Simulation summary

| Crystal | Space group | Case | Functional | Remark | Result | expt. |
|---|---|---|---|---|---|---|
| TiCo₂Al | P4/mmm, no. 123 | - | DFT-r2SCAN | without LO-TO splitting | highest Γ-point phonon frequency 403 cm^-1 | - |
| VGeAl | Fdd2 | - | AM05 | - | N(E) within ~0.2 eV of E_F 0.424 states/eV per atom | - |
| hcp Y | - | - | DFT-PBE | - | atomic volume 32.8 A^3/atom | volume = 33.79 Å³/atom (diffraction) |
| MgNd | P4/mmm | +1% biaxial strain in the (001) plane | PET-OMat-S (machine-learned potential) | - | strain energy E_s 0.621 meV per atom; ⟨σ_∥⟩ (tension positive) 0.344 GPa | - |
| Ni₄GeSi₃ | Pm, no. 6 | - | PET-OMat-S (machine-learned potential) | - | ΔE_f -0.42 eV atom⁻¹ | - |
| Mg₂Pb | Fm3̄m, no. 225 | +2% strain along the [110] axis, no transverse cell relaxation | DFT-PBEsol | without LO-TO splitting | highest Γ-point phonon frequency 203 cm^-1 | - |
| Na₂GaAlO₄ | C2/m, no. 12 | - | SevenNet-l3i5 (machine-learned potential) | without LO-TO splitting | highest Γ-point phonon frequency 575 cm^-1 | - |
| Janus SnSSe | P3m1, no. 156 | - | PBE+D3(BJ) | without LO-TO splitting | highest Γ-point phonon frequency 307 cm^-1 | - |
| Te3MoO12 | Pmm2 | - | DFT-r2SCAN | - | computed E_g 0.00 eV | - |
| AsF5 | I4/m | -0.8% biaxial strain in the (001) plane | PBE+D3 | doubtful: it relaxed to a cell whose proportions differ from the given one's by over 8% | strain energy E_s 0.293 meV per atom; ⟨σ_∥⟩ (tension positive) -0.417 GPa | - |
| MoCrS₄ | P6̄m2, no. 187 | - | SevenNet-0+D3(BJ) (machine-learned potential) | - | Voigt–Reuss–Hill shear modulus 27.39 GPa; Hill-averaged Young's modulus 73.89 GPa; single-crystal elastic constant C11 170.9 GPa; single-crystal elastic constant C12 105.6 GPa; single-crystal elastic constant C13 40.19 GPa; single-crystal elastic constant C33 90.95 GPa | - |
| HgZn2PAs | P4mm | - | DFT-PBE | - | atomic volume 22.4 A^3/atom | - |
| Li₃LaBi₂ | P3̄m1, no. 164 | - | DFT-PBEsol | - | atomic volume 23.6 A^3/atom | volume = 24.06 Å³/atom (200 K, diffraction) |
| Ta4InTe4Se4 | F-43m | - | PET-MAD-S 1.6 (machine-learned potential) | - | atomic volume 26.7 A^3/atom | - |
| B11 ZrAg | - | - | PET-OMAD-S (machine-learned potential) | - | atomic volume 19.4 A^3/atom | volume = 19.85 Å³/atom (diffraction) |
| hcp Li | P6₃/mmc, no. 194 | under +5.4% shear between [112̄0] and [11̄00] | DFT-PBE | - | avg. NN distance r_NN 2.983 angstrom; minimum first-shell coordination distance d_min of Li 2.983 angstrom; longest Li–X distance (X = first-shell neighbor) 3.126 angstrom | - |
| Fe2Pt2PdNi | Cm | - | DFT-PBE | - | N(E) within ~0.2 eV of E_F 0.876 states/eV per atom; spin polarisation of the electronic states near the Fermi level -52.36 %; largest atomic spin magnetic moment 2.995 Bohr magnetons | - |
| MgZnTe₂ | P3m1, no. 156 | - | HSE03 | - | computed E_g 2.04 eV | - |
| WHfO₄ | P2₁/c, no. 14 | - | LAK | doubtful: the average over energy may be far from the value at the Fermi level itself, and can even change the other way | N(E) within ~0.4 eV of E_F 0.544 states/eV per atom | - |
| GaAl₂N₃ | Cm, no. 8 | Cm-type order, 50% pairs of dissimilar atoms | DFT-PBE | - | ΔE_f -1.09 eV atom⁻¹ | - |
| Pd₂Ge | P6₃/mmc, no. 194 | - | DFT-PBEsol | - | N(E) within ~0.2 eV of E_F 0.509 states/eV per atom | - |
| GeSiO₄ | P2₁, no. 4 | +1.6% biaxial strain parallel to (001) | DFT-PBEsol | - | a 5.079 angstrom; cell parameter along the b axis 5.118 angstrom; c lattice constant 7.030 angstrom; D_calc 2.993 g/cc; avg. NN distance r_NN 1.665 angstrom; minimum first-shell coordination distance d_min of Ge 1.741 angstrom | - |
| YLi₃ | Fm3̄m, no. 225 | - | DFT-PBEsol | - | N(E) within ~0.2 eV of E_F 1.216 states/eV per atom; average Fermi velocity 2.753 10⁵ m/s; single-crystal elastic constant C11 16.94 GPa; single-crystal elastic constant C12 24.16 GPa; single-crystal elastic constant C44 2.43 GPa | - |
| TiC | P6₃/mmc, no. 194 | - | DFT-r2SCAN | - | N(E) within ~0.2 eV of E_F 0.106 states/eV per atom | - |